HSE06@PBE gives ordered GeS0.25Te0.75 [Pm] (+0.75% biaxial strain in the (001) plane) (remark: doubtful: the k-points may have missed a band edge, or a crossing of bands) a computed direct band gap of 0.821 eV.

B3LYP predicts that In3Sb2As [P3m1] (+1.5% shear strain between [0001] and [11-20]) (remark: doubtful: the run may have ended in a false, metastable or unconverged electronic or spin state) has a computed direct band gap of 0.515 eV.

HSE06@PBE gives InAlPAs [Pmm2] (at 0.5 GPa) a computed direct band gap of 1.628 eV.

r²SCAN+D4 gives CsAuCuCl3 [Ama2] a computed direct band gap of 1.323 eV.

GW (G0W0 from PBE) gives ordered W0.5Mo0.5Te2 [P-6m2] a computed direct band gap of 1.316 eV.

r²SCAN+rVV10 predicts that 4H-SnS2 has a computed direct band gap of 1.718 eV. As measured, SnS2 (P-3m1) has a smallest direct gap of 2.88 eV (optical measurement).

GW (G0W0 from PBE) gives Ca3SbN [Pm-3m] (-2% uniaxial strain along [110]) a computed direct band gap of 0.708 eV.

GLLB-SC predicts that Ag2HgI4 [I-4] has a computed direct band gap of 2.205 eV. When Ag2HgI4 (I-4) is measured, the band gap is 2.45 eV (nanostructure, diffuse reflectance).